Q: What does GFN1-xTB (tight binding) give for CV₂ in P3̄m1, no. 164 ((112̄0) biaxial strain, ε = -2%)?
A: The volume is 11 Å^3/atom.
When unstrained CV2 (Pbcn) is measured, the volume is 10.99 Å³/atom (diffraction).

Q: What does HSE06 give for HgTa₂O₆ in P4₂/mnm, no. 136?
A: The volume is 13 Å^3/atom.

Q: What does PET-MAD-S 1.6 (machine-learned potential) give for BaAg₂AlSe₄ in I4̄2m, no. 121?
A: The volume is 26 Å^3/atom.

Task: estimate the r2SCAN result for PdIn in Pm3̄m, no. 221 ((110) biaxial strain, ε = +3.6%).
Answer: volume 18 Å^3/atom

Q: What does r2SCAN give for BaSrPCl in R3m?
A: The volume is 33 Å^3/atom.

Q: What does rev-vdW-DF2 give for Ge₇SiC₈ in R3m, no. 160 (external pressure of 1 GPa)?
A: The volume is 12 Å^3/atom.

Q: What does optB86b-vdW give for NbAu₂ in P6/mmm, no. 191?
A: The volume is 17 Å^3/atom.
Experimentally, NbAu2 (P6/mmm) has a volume of 16.69 Å³/atom (diffraction).

Task: estimate the optB88-vdW result for InB2N3 in P63/m.
Answer: volume 11 Å^3/atom

Task: estimate the r2SCAN+D3(BJ) result for MgCdSn₂O₄ in Pmm2, no. 25.
Answer: volume 17 Å^3/atom

Task: estimate the optB86b-vdW result for ScNiGa₅ in P4/mmm, no. 123.
Answer: volume 16 Å^3/atom

Task: estimate the vdW-DF3-opt1 result for ZrFeRhTl in F4̄3m, no. 216.
Answer: volume 16 Å^3/atom

Q: What does CHGNet 0.3.0 (machine-learned potential) give for La₂FeScSe₆ in Fm3̄m, no. 225 (external pressure of 1 GPa)?
A: The volume is 23 Å^3/atom.

Task: estimate the r2SCAN result for Ta₂Al₃ in Cmcm, no. 63.
Answer: volume 16 Å^3/atom

Q: What does r2SCAN give for KVSe₂O₈ in C2/m, no. 12?
A: The volume is 15 Å^3/atom.

Q: What does PET-MAD-S 1.6+D3(BJ) (machine-learned potential) give for C₂₈H₁₆N₂ in C2/c, no. 15 (external pressure of 1.5 GPa) (remark: doubtful: it relaxed to a cell whose proportions differ from the given one's by over 8%)?
A: The volume is 9 Å^3/atom.
Experimentally, C28H16N2 (C2/c) at ambient pressure has a volume of 10.38 Å³/atom (190 K, diffraction).

Q: What does PBEsol give for chalcopyrite zinc tin antimonide ((110) biaxial strain, ε = -3%)?
A: The volume is 30 Å^3/atom.

Q: What does r2SCAN give for Ta4RhAl in I422?
A: The volume is 17 Å^3/atom.

Q: What does rigid-ion Morse (force field) give for Mg₂Zn₃O₅ in Imm2, no. 44?
A: The volume is 12 Å^3/atom.

Task: estimate the rVV10 result for Fe₇Ni₂ in P3̄m1, no. 164.
Answer: volume 12 Å^3/atom

Task: estimate the PET-OMAD-S (machine-learned potential) result for Y₆ScGaN₈ in P2/m, no. 10.
Answer: volume 13 Å^3/atom

Q: What does SOGGA give for HgIn₄Sb₄Te in R3m, no. 160?
A: The volume is 34 Å^3/atom.

Q: What does PBEsol give for V₄Mn₃ in R3̄m, no. 166?
A: The volume is 12 Å^3/atom.

Task: estimate the r2SCAN result for Hg₄ZnSeTe₄ in R3m, no. 160.
Answer: volume 33 Å^3/atom

Q: What does SevenNet-0 (machine-learned potential) give for TiAg₆Al₅ in Cmmm, no. 65 ((001) biaxial strain, ε = +1%)?
A: The volume is 17 Å^3/atom.

Q: What does OFR2 give for AgScS2 in P3m1?
A: The volume is 20 Å^3/atom.

Task: estimate the rev-vdW-DF2 result for TlGaSSe in P3m1, no. 156.
Answer: volume 26 Å^3/atom

Q: What does r2SCAN give for delafossite silver indium oxide?
A: The volume is 15 Å^3/atom.
Experiment gives AgInO2 (R-3m) a volume of 14.63 Å³/atom (diffraction).

Q: What does PBEsol give for Ba₂Cu₂PAs in P6̄m2, no. 187?
A: The volume is 23 Å^3/atom.

Task: estimate the r2SCAN+rVV10 result for Ta₂Co₅NiAl₄ in I4/mmm, no. 139.
Answer: volume 12 Å^3/atom

Task: estimate the BEEF-vdW result for TaNb₂CrN₄ in R3m, no. 160.
Answer: volume 10 Å^3/atom

Q: What does r2SCAN give for A15 triniobium aluminide in Pm3̄n, no. 223 (external pressure of 3 GPa)?
A: The volume is 17 Å^3/atom.

Task: estimate the PBEsol result for Ga2SnTe in I-42d (+1.5% uniaxial strain along [100]).
Answer: volume 30 Å^3/atom